Calculated properties

hexagonal Ni4CaB in P6/mmm, Ga-on-B substitution, 1/6 substitution by r2SCAN meta-GGA → unit-cell edge length a 5.013 Å, lattice parameter c 6.908 Å, mean dopant-site bond length (CN = 6) 2.265 Å, change in average atomic volume 2.705 %
tetragonal AlMn2Cr in P4/mmm by DFT (PBEsol) → unit-cell edge length a 2.813 Å, lattice parameter c 5.731 Å
La2AgIr3Ge4 in C222, Mn substituting for Ir (4-fold site), 1 in 9 by r2SCAN meta-GGA → unit-cell edge length a 6.166 Å, b-axis lattice constant 6.179 Å, lattice parameter c 10.23 Å, mean dopant-site bond length (CN = 4) 2.712 Å, change in average atomic volume 1.014 %
hexagonal Al3In2PdY3 in P-62m by r2SCAN meta-GGA → unit-cell edge length a 7.169 Å, lattice parameter c 4.431 Å, calculated density 5.758 g/cm³, average nearest-neighbor distance 2.823 Å, shortest nearest-neighbor distance 2.743 Å
monoclinic VTi3Hf2N6 in Pm, B-on-N substitution (next to 2 Hf, 2 Ti and 2 V), 1/12 substitution by r2SCAN meta-GGA → unit-cell edge length a 4.348 Å, b-axis lattice constant 4.383 Å, lattice parameter c 6.884 Å, mean dopant-site bond length (CN = 6) 2.162 Å, change in average atomic volume 0.721 %
BaAl2Ge2 in I4/mmm, Ga substituting for Ge, 1 in 10 by DFT (PBEsol) → unit-cell edge length a 4.316 Å, lattice parameter c 12.07 Å, mean dopant-site bond length (CN = 4) 2.638 Å, change in average atomic volume -0.971 %
tetragonal Zn2ZrHf in P4/mmm, Nb-on-Zr substitution, 1/8 substitution by r2SCAN meta-GGA → unit-cell edge length a 3.290 Å, lattice parameter c 6.585 Å, mean dopant-site bond length (CN = 8) 2.864 Å, change in average atomic volume -0.888 %
rhombohedral BiMgO3 in R3, Ca-on-Mg substitution (site 1 of 2), 1/8 substitution by r2SCAN meta-GGA → unit-cell edge length a 5.589 Å, lattice parameter c 14.19 Å, mean dopant-site bond length (CN = 6) 2.359 Å, change in average atomic volume 1.516 %
Ta3Mo5 in Im-3m by r2SCAN meta-GGA → unit-cell edge length a 6.400 Å, calculated density 12.96 g/cm³, average nearest-neighbor distance 2.771 Å, mean interatomic distance between molybdenum and its 8 nearest neighbouring atoms 2.771 Å
trigonal Al2Ni3PdZr2 in P3m1, Ge-on-Al substitution (next to 3 Ni and 3 Pd), 1/8 substitution by r2SCAN meta-GGA → unit-cell edge length a 4.120 Å, lattice parameter c 8.236 Å, mean dopant-site bond length (CN = 6) 2.494 Å, change in average atomic volume -0.099 %
hexagonal Mn3Ti3SiAs2 in P-62m, Al-on-As substitution, 1/6 substitution by r2SCAN meta-GGA (remark: doubtful) → unit-cell edge length a 6.522 Å, lattice parameter c 3.618 Å, mean dopant-site bond length (CN = 9) 2.630 Å, change in average atomic volume 0.837 %
Pt5GaP in P4/mmm by r2SCAN meta-GGA → unit-cell edge length a 3.913 Å, lattice parameter c 6.888 Å; vs lab value: a = 3.9, c = 6.856 Å (tetragonal 1-5-1 layered structure, 300 K, synchrotron powder XRD)
tetragonal Sn4AuCo in P4/mmm by r2SCAN meta-GGA → unit-cell edge length a 4.482 Å, lattice parameter c 6.614 Å, calculated density 9.134 g/cm³, average nearest-neighbor distance 2.733 Å, mean interatomic distance between cobalt and its 8 nearest neighbouring atoms 2.706 Å
HfNb2V3N6 in P3m1 by r2SCAN meta-GGA → unit-cell edge length a 2.904 Å, lattice parameter c 16.05 Å
trigonal Sn3HfS4Se4 in P3m1 by r2SCAN+D3(BJ) → unit-cell edge length a 3.727 Å, lattice parameter c 24.44 Å
TiIrCo6 in P4/mmm, Pt substituting for Ir, 1 in 4 by DFT (PBEsol) → unit-cell edge length a 3.536 Å, lattice parameter c 7.185 Å, mean dopant-site bond length (CN = 12) 2.520 Å, change in average atomic volume 1.695 %